{"formula": "NbNi", "sg": "P4/nmm, #129", "xc": "PET-OMat-S (machine-learned potential)", "cell volume per atom [Å³ per atom]": 14.7}
{"formula": "CdHgO2", "sg": "R-3m, #166", "expt.": "CdHgO2 (C2/m): volume 15.04 Å³/atom (diffraction)", "xc": "DFT-LDA", "cell volume per atom [Å³ per atom]": 15.7}
{"formula": "Ti6Ga2C", "sg": "Fm-3m, #225", "xc": "DFT (r2SCAN)", "remark": "doubtful", "cell volume per atom [Å³ per atom]": 15.2}
{"formula": "Hf8InGa3C4", "sg": "Imm2, #44", "xc": "DFT (r2SCAN)", "cell volume per atom [Å³ per atom]": 16.5}
{"formula": "PbB2Se4", "sg": "I422, #97", "xc": "DFT-LDA", "cell volume per atom [Å³ per atom]": 20.9}
{"formula": "HfZrN2O", "sg": "I4mm, #107", "xc": "MACE-MPA-0+D3(BJ) (machine-learned potential)", "cell volume per atom [Å³ per atom]": 17.6}
{"formula": "Mn4Rh3AuSb4", "sg": "P-43m", "xc": "DFT (PBEsol)", "cell volume per atom [Å³ per atom]": 18.7}
{"formula": "Ba2Pb", "sg": "Pnma, #62", "xc": "DFT (PBEsol)", "cell volume per atom [Å³ per atom]": 42.6}
{"formula": "In2PbF4", "sg": "I4/mmm", "xc": "r2SCAN+rVV10", "cell volume per atom [Å³ per atom]": 18.4}
{"formula": "Al3B2As5", "sg": "R3m", "xc": "DFT (r2SCAN)", "cell volume per atom [Å³ per atom]": 19.3}
{"formula": "LaPdSi2", "sg": "Cmcm, #63", "xc": "PET-OMat-S (machine-learned potential)", "cell volume per atom [Å³ per atom]": 19.8}
{"formula": "CsInBr2", "sg": "C2/c, #15", "xc": "optPBE-vdW", "cell volume per atom [Å³ per atom]": 43.6}